Calculated properties

crystal; space group; case; expt.; method; remark; result
TiSnS₂Se₂; Cm; uniaxially strained by -0.8% along [010]; -; rev-vdW-DF2; -; density of states within about 0.2 eV of the Fermi level 0.220 states/eV per atom
TiPd7; P-6m2; -; -; PET-OMat-S (machine-learned potential); -; "shear modulus (Hill average) 53.16 GPa; Young's modulus (Hill average) 144.6 GPa; elastic constant C11 248.2 GPa; elastic constant C12 137.3 GPa; elastic constant C13 125.7 GPa; elastic constant C33 280.8 GPa"
C₃H₅NS₂; P1̄; under 6 GPa; -; HSE06+BSE; -; binding energy of the lowest direct exciton 0.783 eV
K4Li2AlGaP4; I222; at 8 GPa; -; DFT-HSE06; -; volume 19 Å³/atom
AuScO₂; R3̄m; -; -; SevenNet-l3i5 (machine-learned potential); -; bulk modulus 132 GPa
Fe₆Co; R3̄m; -; -; rVV10; -; "density of states within about 0.2 eV of the Fermi level 0.854 states/eV per atom; spin polarisation near the Fermi level 36.87 %; shear modulus (Hill average) 88.92 GPa; Young's modulus (Hill average) 229.9 GPa; elastic constant C11 318.2 GPa; elastic constant C12 129.0 GPa"
ordered Mg₀.₁₂₅Cd₀.₅Zn₀.₃₇₅S; P3m1; uniaxially strained by -0.8% along [0001]; -; DFT-r2SCAN; -; calculated smallest direct gap 1.800 eV
UCoGa₅; P4/mmm; uniaxially strained by +3% along [001]; unstrained UCoGa5 (P4/mmm): volume 17.21 Å³/atom (diffraction); DFT-HSE06; -; volume 17 Å³/atom
ZnCs2CdF6; P4/mmm; at 3 GPa; -; B1WC; -; calculated smallest direct gap 6.186 eV
ZnAl₂HfN₄; I4̄2m; -; -; DFT-PBEsol; without LO-TO splitting; highest zone-center phonon 744 cm-1
NiCdF₆; R3̄; -; -; PBEsol+U; doubtful; hole mass (harmonic mean over directions) 3.182 m_e
ordered Na₀.₅Li₀.₅VSe₁.₅S₀.₅; C2/m; -1.5% biaxial strain parallel to (001); -; DFT-HSE06; -; "lattice constant a 27.88 Å; lattice constant b 3.311 Å; lattice constant c 5.862 Å; density 5.024 g/cm³; mean distance to the nearest neighbour 2.490 Å; shortest distance from V to its first shell of neighbours 2.372 Å"